## NaMn6TlO12 in No. 3
PBE+U results
volume: 14.4 Å³/atom

## W3MoGeSi7 in Cm
SevenNet-l3i5 (machine-learned potential) results
volume: 13.9 Å³/atom

## AlZr2NbO8 in No. 82, -1% uniaxial strain along [001]
r2SCAN meta-GGA results
volume: 10.6 Å³/atom

## Ru3Co in P-6m2
DFT-LDA results
density of states within about 0.2 eV of the Fermi level: 0.972 states/eV per atom
mean Fermi velocity: 4.420 10⁵ m/s
spin polarisation near the Fermi level: -4.95 %
largest spin moment on one atom: 0.985 μB

## TiTaNbNi9 in No. 99
MACE-MPA-0 (machine-learned potential) results
formation energy: -0.27 eV/atom

## MgAg2 in No. 71, -2.25% uniaxial strain along [001], other dimensions held
WC results
density of states within about 0.2 eV of the Fermi level: 0.285 states/eV per atom
mean Fermi velocity: 12.56 10⁵ m/s

## ZnSiO3 in No. 160
r²SCAN+D3(BJ) results
lattice constant a: 2.890 Å
lattice constant c: 21.18 Å
density: 4.601 g/cm³
mean distance to the nearest neighbour: 1.838 Å
expt.: ZnSiO3 (ilmenite, R-3): density = 5.253 g/cm³ (X-ray density, powder X-ray diffraction)

## CuPt-ordered GaP0.5As0.5 in No. 160
GGA-PBE results
theoretical smallest direct gap: 0.674 eV
expt.: GaP0.5As0.5 (alloy, F-43m): smallest direct gap = 2.04 eV (polycrystal, 1e+17 carriers per cm³, 300 K, electroreflectance)

## ordered SnZr0.5Ti0.5O3 in No. 123
HSE06 hybrid DFT results
theoretical band gap: 2.49 eV

## CsC8 in No. 70
PET-OMAD-S (machine-learned potential) results
formation energy: -0.10 eV/atom
expt.: CsC8 (phase not stated): formation enthalpy = -20.2 kcal/mol (298 K)

## ordered ZnTe0.25Se0.75 in No. 160
optB88-vdW results
lowest optical phonon at the zone centre (negative if imaginary): 24.67 cm⁻¹

## Sc2TiAlO6 in No. 123
SevenNet-l3i5 (machine-learned potential) results
shear modulus (Hill average): 81.93 GPa
Young's modulus (Hill average): 215.3 GPa
elastic constant C11: 306.3 GPa
elastic constant C12: 161.3 GPa
elastic constant C13: 114.4 GPa
elastic constant C33: 342.9 GPa

## SrTiO3 in No. 99
GW (G0W0@PBE) results
theoretical band gap: 3.38 eV
expt.: SrTiO3 (perovskite): band gap = 3.2 eV (n-type anode, band-gap light photon energy)

## Mg3P2 in No. 164, -1% biaxial strain in the (0001) plane
GGA-PBEsol results
static dielectric constant: 20.1

## BaYAu2O5 in P4/mmm
MACE-MPA-0 (machine-learned potential) results
elastic constant C44: 10.61 GPa
Poisson's ratio (Hill average): 0.371
longitudinal speed of sound in a polycrystal: 3.904 km/s
transverse speed of sound in a polycrystal: 1.768 km/s
elastic Debye temperature: 238.3 K

## HfSnO4 in No. 109
r2SCAN meta-GGA results
remark: without LO-TO splitting
highest zone-center phonon frequency: 788 cm-1

## ordered Pb3ZnS1.5Se2.5 in No. 6
HSE06@PBE results
theoretical band gap: 1.08 eV

## alpha-Si3N4, at 3 GPa
GGA-PBE results
change in volume: -1.325 %

## GaBP2 in No. 164
r2SCAN meta-GGA results
density: 4.080 g/cm³
mean distance to the nearest neighbour: 2.194 Å
lattice constant a: 3.224 Å
lattice constant c: 12.88 Å
mean distance from the Ga site to its 6 nearest neighbours: 2.544 Å

## NiAg3Al3 in No. 8
PET-OMat-S (machine-learned potential) results
shear modulus (Hill average): 29.36 GPa
Young's modulus (Hill average): 80.27 GPa

## AgBiS2 in No. 166, +3.6% uniaxial strain along [11-20], other dimensions held
GGA-PBEsol results
mean distance to the nearest neighbour: 2.735 Å
shortest distance from Bi to its first shell of neighbours: 2.844 Å
longest distance from Bi to its first shell of neighbours: 2.858 Å

## YSbTe4 in No. 187, at 3 GPa
GGA-PBE results
change in volume: -8.291 %

## Re3N in P-6m2, +2% biaxial strain in the (11-20) plane
GGA-PBEsol results
lattice constant a: 2.840 Å
lattice constant c: 7.250 Å
density: 19.11 g/cm³
mean distance to the nearest neighbour: 2.302 Å
shortest distance from N to its first shell of neighbours: 2.163 Å
longest distance from N to its first shell of neighbours: 2.185 Å
expt.: unstrained Re3N (P-6m2): a = 2.811, c = 7.154 Å

## AlTaO4 in No. 36, +3% uniaxial strain along [001], other dimensions held
DFT-LDA results
remark: doubtful
mean electron effective mass: 2.13 m_e